Simulation summary

Q: What does PET-OMAD-S (machine-learned potential) give for cubic LuCu5?
A: The V/N is 13.6 Å³ per atom.

Q: What does SevenNet-0 (machine-learned potential) give for NiFe2 (#225)?
A: The polycrystalline longitudinal elastic wave velocity v_l is 4.622 km s⁻¹, the polycrystalline shear wave velocity is 1.731 km s⁻¹ and the Θ_D (elastic) is 246.8 K.
When NiFe2 (alloy, Fm-3m) is measured, the Debye temperature is 372.7 K (from elastic constants, from ultrasonic elastic constants at 298 K).

Q: What does DFT-PBE give for Mg2CdPAs (P3m1) (-1.2% biaxial strain in the (0001) plane)?
A: The calculated smallest valence-to-conduction band gap at the same k-point is 0.589 eV.

Q: What does DFT-PBE give for YAl2N3 (#164) (using the YSc2N3 cell parameters)?
A: The c11 is 210.8 GPa, the c12 is 58.66 GPa, the c13 is -17.07 GPa, the c33 is 304.0 GPa and the c44 is 44.48 GPa.

Q: What does DFT-PBEsol give for Ba2Mn2Bi2O (#194) (remark: not the ground state)?
A: The net magnetic moment μ is 1.38 μ_B/atom.

Task: estimate the PET-OMAD-S+D3(BJ) (machine-learned potential) result for scheelite-type calcium selenate (using the CaMoO4 cell parameters).
Answer: lowest zone-center optical phonon frequency (negative if imaginary) 146.9 cm^-1

Q: What does PBE+U give for Sr2LuNi3O8 (#123)?
A: The net magnetic moment μ is 0.21 μ_B/atom.

Task: estimate the MS2 result for lanthanum dititanate pyrochlore.
Answer: calculated energy gap 3.25 eV
In the lab, La2Ti2O7 (P21) shows an optical gap of 4.0 eV.

Q: What does GFN1-xTB (tight binding) give for ordered Si0.5Sn0.5 (#160)?
A: The V/N is 27.5 Å³ per atom.

Q: What does DFT (LDA) give for wurtzite zinc sulfide (#186) (+2.4% strain applied along the [11-20] axis)?
A: The V/N is 18.7 Å³ per atom.
In experiments on unstrained ZnS (P63mc), the volume is 19.81 Å³/atom (diffraction).

Q: What does DFT-PBE give for ordered Mg0.5Hg0.5Se0.5Te0.5 (#25)?
A: The calculated energy gap is 0.38 eV.

Q: What does PET-OMAD-S (machine-learned potential) give for In4S5Se (C2) (+1% uniaxial strain along [100], other dimensions held)?
A: The lowest zone-center optical phonon frequency (negative if imaginary) is 56.15 cm^-1.

Q: What does DFT (LDA) give for AgTaO3 (Pm-3m) (remark: without LO-TO splitting)?
A: The highest phonon wavenumber at q = 0 (without LO–TO splitting) is 598 cm^-1.

Task: estimate the DFT-PBE result for zinc-blende Sn0.5Ge0.5.
Answer: V/N 30.0 Å³ per atom

Task: estimate the DFT-PBE result for RbOH (rubidium hydroxide) (#63) ((001)-plane biaxial strain: +1%) (remark: doubtful).
Answer: harmonic mean of the directional hole effective masses 2.113 m₀

Q: What does DFT-PBE give for Mn3CoNi4 (#65) ((001)-plane biaxial strain: +0.8%) (remark: doubtful)?
A: The density of states N(E) averaged over approximately E_F ± 0.2 eV is 0.860 states/eV per atom, the degree of spin polarisation around E_F is -35.63 % and the total energy per atom referenced to zero strain is 1.285 meV atom⁻¹.

Q: What does WC give for an atomically thin sheet of ZrSSe?
A: The calculated smallest valence-to-conduction band gap at the same k-point is 1.221 eV.

Q: What does PET-OMat-S+D3(BJ) (machine-learned potential) give for ordered Ga0.75Al0.25P0.75As0.25 (#8) ((001)-plane biaxial strain: +3%)?
A: The total energy per atom referenced to zero strain is 16.43 meV atom⁻¹ and the mean biaxial stress (tension positive) is 4.084 GPa.

Task: estimate the revPBE+D3 result for RbKBrI (P4/mmm) (+2.4% biaxial strain in the (001) plane).
Answer: harmonic mean of the directional hole effective masses 1.606 m₀, total energy per atom referenced to zero strain 3.972 meV atom⁻¹ and mean biaxial stress (tension positive) 0.597 GPa

Task: estimate the DFT-PBEsol result for ordered CdS0.75Se0.25 (#156).
Answer: calculated energy gap 0.69 eV

Task: estimate the DFT-PBE result for AuCu2In (#216).
Answer: calculated density 11.34 g/cm^3, mean nearest-neighbour (NN) spacing 2.753 Å, a 6.358 Å and avg. NN distance at the In site (8 neighbors) 2.753 Å

Task: estimate the DFT-PBEsol result for FeCoGeSi (#4) (remark: doubtful: it includes the strain energy of another functional's geometry).
Answer: ΔH_f -0.31 eV/atom

Q: What does r2SCAN+rVV10 give for CoCl2 (P-3m1) (on the lattice of CoBr2)?
A: The lowest zone-center optical phonon frequency (negative if imaginary) is 153.0 cm^-1.

Q: What does TPSS give for rutile titanium dioxide ((001)-plane biaxial strain: +0.75%)?
A: The calculated smallest valence-to-conduction band gap at the same k-point is 2.085 eV.
When unstrained TiO2 (rutile, P42/mnm) is measured, the smallest direct gap is 3.2 eV.

Q: What does DFT-PBEsol give for ordered Si0.5Ge0.25Sn0.25 (#160) ((0001)-plane biaxial strain: -1.2%)?
A: The V/N is 23.5 Å³ per atom.

Q: What does WC give for NbN (niobium nitride) (#225) (at 12 GPa)?
A: The calculated energy gap is 0.00 eV.
In the lab, NbN (Fm-3m) at ambient pressure shows a band gap of 0 eV (a metal, no gap).

Task: estimate the PBE0 result for Cd7SSe2Te4 (#8) ((001)-plane biaxial strain: +1.6%).
Answer: calculated smallest valence-to-conduction band gap at the same k-point 1.811 eV

Task: estimate the MS2 result for Ti4CN3 (C2/m) (+2.25% biaxial strain in the (001) plane).
Answer: calculated energy gap 0.00 eV

Task: estimate the PET-OMat-S (machine-learned potential) result for L11 PtAg (#166).
Answer: ΔH_f -0.06 eV/atom

Q: What does DFT-PBEsol give for ZnGeN2 (zinc germanium nitride) (#166) ((10-10)-plane biaxial strain: +1.5%)?
A: The total energy per atom referenced to zero strain is 5.531 meV atom⁻¹ and the mean biaxial stress (tension positive) is 5.995 GPa.

Task: estimate the GLLB-SC result for ordered Mg0.5Zn0.5O (#166).
Answer: electron effective mass m* 0.32 m₀

Task: estimate the DFT (LDA) result for MnFeGe2 (#191) ((0001)-plane biaxial strain: +1%).
Answer: a 4.945 Å, c 7.836 Å, calculated density 7.686 g/cm^3, mean nearest-neighbour (NN) spacing 2.430 Å, shortest center-to-vertex distance in the Ge coordination polyhedron 2.419 Å and longest Ge–X distance (X = first-shell neighbor) 2.473 Å